Computed values

Crystal  Symmetry  Case  Functional  Remark  Result  experiment
tetragonal zircon BiVO4  I41/amd  +0.75% biaxial strain in the (001) plane  HSE06  -  volume 14.4 A^3/atom  unstrained BiVO4 (I41/amd): volume 14.63 Å³/atom (diffraction)
bcc tantalum  -  +1.2% uniaxial strain along [111]  r²SCAN  -  density of states N(E) averaged over approximately EF ± 0.2 eV 1.291 states/eV per atom; average Fermi velocity 6.065 10⁵ m/s; intraband plasma frequency ωp (isotropic average) 8.796 eV; Drude ħω_p (ab-plane component) 8.806 eV; intraband plasma energy for polarisation parallel to the c axis 8.775 eV; ⟨ρλ⟩ (orientational average) 4.356 10⁻¹⁶ Ω m²  unstrained Ta (Im-3m): plasma energy 6.2 eV, plasma energy 7.2 eV (295 K, Drude fit)
Ag2Zn intermetallic  I4/mmm  +2.4% biaxial strain in the (100) plane, other dimensions held  HSE12s  -  frequency of the lowest Γ-point optical mode (negative values denote imaginary frequencies) 76.07 1/cm  -
orthorhombic silicon disulfide  -  -  PET-OMat-S+D3(BJ) (machine-learned potential)  -  formation enthalpy -0.75 eV/atom  formation enthalpy -250.6 kJ/mol (298 K)
Y4Au3Li intermetallic  P4/mmm  -  r²SCAN  without LO-TO splitting  highest phonon wavenumber at q = 0 (without LO–TO splitting) 326 1/cm  -
In7N2P5  R3m  -  PBEsol  without LO-TO splitting  highest phonon wavenumber at q = 0 (without LO–TO splitting) 514 1/cm  -
CoPt4Ni intermetallic  P4/mmm  -  EAM (force field)  -  frequency of the lowest Γ-point optical mode (negative values denote imaginary frequencies) 58.51 1/cm  -
R-Nb2O5  C2/m  -3% uniaxial strain along [001]  PBEsol  without LO-TO splitting  highest phonon wavenumber at q = 0 (without LO–TO splitting) 805 1/cm  unstrained Nb2O5 (N, C2/m): highest zone-centre phonon 995 cm⁻¹ (298 K)